[LDA] body-centered cubic molybdenum: volume = 15.2 A^3/atom [observed: volume = 15.59 Å³/atom (diffraction)]
[optB88-vdW] TiMoN (I41md), (110) surface, 4.4 Å film: γ_surf = 2.87 J m⁻²
[r2SCAN] HfTi3O8 (Amm2, No. 38): static relative permittivity = 39.2
[PBEsol] Co9Pd5 (P3m1, No. 156): lattice constant a = 2.604 Å, unit-cell parameter c = 28.90 Å
[PBE+D3(BJ)] YTaBr8 (P2, No. 3): calculated energy band gap = 1.41 eV
[PBEsol] Hf3SiO8 (Immm): mixing energy relative to SiO2 and HfO2 in the P42/mnm structure = 100.5 meV atom⁻¹
[PBE] (11-20)-oriented ZnHgTe2 surface (R3m, No. 160), slab thickness = 9.0 Å: E_vac − E_CBM = 4.10 eV
[PW91] PtPdTe2S2 (Pm), neutral S vacancy (next to 2 Pd and 1 Pt), 24-atom cell: mean density of states in a window of roughly ±0.4 eV centred on EF = 0.383 states/eV per atom
[MACE-MPA-0 (machine-learned potential)] La2AlGaO6 (R-3, No. 148): E_form = -3.15 eV per atom
[LDA] (001)-oriented GaAlS3 surface (C2/m, No. 12), slab thickness = 6.9 Å (remark: doubtful: it includes the strain energy of another functional's geometry): γ_surf = 0.86 J m⁻²
[vdW-DF-C09] iron(II) selenide (P4/nmm, No. 129), two-dimensional crystal, thickness 1 layer (remark: doubtful): WF = 4.45 eV [observed: FeSe (P4/nmm): work function = 5.05 eV (on the (001) face, by laser photoemission, on a cleaved crystal)]
[rVV10] (110)-oriented L10 NiFe surface (P4/mmm, No. 123), slab thickness = 10.5 Å: WF = 4.90 eV
[PBEsol] (100)-oriented epsilon-Cu3Sn surface (Pmmn, No. 59), slab thickness = 4.3 Å: γ_surf = 1.09 J m⁻²
[rev-vdW-DF2] ZrSSe (P3m1, No. 156): lattice constant a = 3.709 Å, unit-cell parameter c = 5.985 Å
[PET-OMat-S (machine-learned potential)] Li6SbBi (R-3m, No. 166), neutral Bi_Sb center, -0.5% equibiaxial strain in (0001) ∥ cubic {111}, supercell size: 32 atoms, pure elemental reservoirs: formation energy E_f = 0.47 eV
[PBEsol] (11-20)-oriented GeSi2C2Sn surface (P3m1, No. 156), slab thickness = 3.5 Å: average nearest-neighbor distance = 1.922 Å, film thickness (nucleus to nucleus) = 3.139 Å, minimum atomic pair distance r_min = 1.770 Å
[PBEsol] Ga3Al3P2N4 (Cm): calculated max. energy gap near EF = 2.325 eV, calculated energy gap between occupied and unoccupied states = 2.325 eV
[PBEsol] (100)-oriented KLiZnS2 surface (I-4m2, No. 119), slab thickness = 7.8 Å: E_vac − E_CBM = 2.79 eV
[HSE06] InGaPAs (P3m1, No. 156), neutral Ga_In center, cell size N_atoms = 36: calculated max. energy gap near EF = 1.031 eV, calculated energy gap between occupied and unoccupied states = 1.031 eV
[r²SCAN+rVV10] GeSb2S2Te2 (R3m, No. 160), two-dimensional crystal, thickness 1 layer (remark: doubtful): E_vac − E_CBM = 4.76 eV
[PBEsol] Ba2ZrTiO6 (Fm-3m, No. 225), Bi_Ti center, sublattice concentration 1/4 (remark: doubtful): total spin magnetic moment of the cell = 0.406 μ_B, maximum local spin moment = 0.097 μ_B
[rev-vdW-DF2] GeSb2Se2Te2 (R3m), sheet, 2 layers (remark: doubtful): E_vac − E_CBM = 5.73 eV
[PET-OMat-S (machine-learned potential)] In5P3As2 (R3m): Voigt–Reuss–Hill shear modulus = 29.02 GPa, aggregate Young's modulus Y (VRH) = 73.67 GPa, stiffness matrix element C11 = 97.89 GPa, stiffness matrix element C12 = 33.88 GPa, stiffness matrix element C13 = 27.58 GPa, stiffness matrix element C33 = 105.3 GPa
[r2SCAN] NaCl-type lutetium bismuthide, Hf_Lu center, 25% Hf doping: mean density of states in a window of roughly ±0.4 eV centred on EF = 0.295 states/eV per atom
[HSEsol] Y2ScAlO6, (11-20) surface slab, ≈8-Å-thick layer: ionization potential = 7.17 eV
[r2SCAN] GeSiO4 (Cmmm, No. 65), N_O center (next to 2 Ge and 1 Si), sublattice concentration 1/16: lattice constant a = 6.073 Å, lattice constant b = 6.131 Å, unit-cell parameter c = 2.783 Å, avg. dopant–NN distance (3 neighbors) = 1.861 Å, volumetric strain based on volume per atom = 0.998 %
[RPBE] Ta2TiVSi8 (Cm, No. 8) (remark: doubtful: it includes the strain energy of another functional's geometry): E_form = -0.29 eV per atom
[PBE0+D3(BJ)-ATM] KLaZrSnO6 (I4/mmm) (remark: doubtful: it includes the strain energy of another functional's geometry): mixing energy relative to KLaSn2O6 and KLaZr2O6 in the P4/mmm structure = -16.88 meV atom⁻¹
[PBEsol] Si2CGe (Cm), (010) surface, 8.5 Å film: average nearest-neighbor distance = 1.994 Å, film thickness (nucleus to nucleus) = 8.235 Å, minimum atomic pair distance r_min = 1.786 Å
[r2SCAN] Na3As-type sodium antimonide, Ge_Sb center, sublattice concentration 1/6: lattice constant a = 5.296 Å, unit-cell parameter c = 9.505 Å, avg. dopant–NN distance (11 neighbors) = 3.251 Å, volumetric strain based on volume per atom = -1.164 %
[LDA] ScAlO3 (R3c), Ge substituting for Al, 1 in 8: lattice constant a = 5.063 Å, unit-cell parameter c = 13.14 Å, avg. dopant–NN distance (6 neighbors) = 2.024 Å, volumetric strain based on volume per atom = 2.380 %
[PBE+D3(BJ)] (11-20)-oriented lithium arsenide surface (P6/mmm, No. 191), slab thickness = 6.8 Å: ionization potential = 3.74 eV